DFT results

Crystal & Symmetry & Case & Theory & Remark & Result & measured \\
\hline
InAl$_4$N$_5$ & R$\bar{3}$m & (0001) in-plane biaxial strain of -1.5% & DFT-PBEsol & - & low-frequency dielectric constant 20.5 & - \\
h-boron nitride & - & +3% strain along [1$\bar{1}$00], no Poisson relaxation & rev-vdW-DF2 & - & calculated lowest direct band-gap energy E$_{dir}$ 3.391 eV & BN (hexagonal (h-BN), P63/mmc): smallest direct gap 6.45 eV (film, doped, 300 K, photocurrent excitation spectroscopy) \\
MoReS$_3$Se & P3m1 & (0001) in-plane biaxial strain of +3% & PBE+D3(BJ) & - & V/N 18.1 Å³ per atom & - \\
Ge9Si & R3m & - & PW91 & doubtful: it includes the strain energy of another functional's geometry & E$_{form}$ 0.05 eV per atom & - \\
CdCoO2 & Pmmm & - & vdW-DF-C09 & - & E$_{form}$ -0.85 eV per atom & - \\
Al$_3$P$_2$As & C222$_1$ & - & DFT-PBE & - & direction-averaged hole mass m$_h$ (harmonic mean) 0.315 m_0 & - \\
K2SnGeCl6 & Pm & +1.5% biaxial strain in the (100) plane & LAK & - & strain energy E$_s$ 0.694 meV per atom; ⟨σ$_∥$⟩ (tension positive) 0.299 GPa & - \\
Mg3P2 & Pn-3m & +1.5% biaxial strain in the (111) plane & SevenNet-0 (machine-learned potential) & - & V/N 22.6 Å³ per atom & unstrained Mg3P2 (Pn-3m): volume 20.75 Å³/atom (diffraction) \\